With WC, we obtain for Y3As2Bi (#164) (P3m1 order with 33% unlike pairs) (remark: doubtful: it includes the strain energy of another functional's geometry) an E_rel (reference: P-3m1 ordering, 33% unlike pairs) of -0.095 meV atom⁻¹. With MACE-MPA-0 (machine-learned potential), we obtain for KH2PO3S (#8) a V/N of 15 Å3/atom. As measured, KH2PO3S (Cm) has a volume of 14.40 Å³/atom (293 K, diffraction).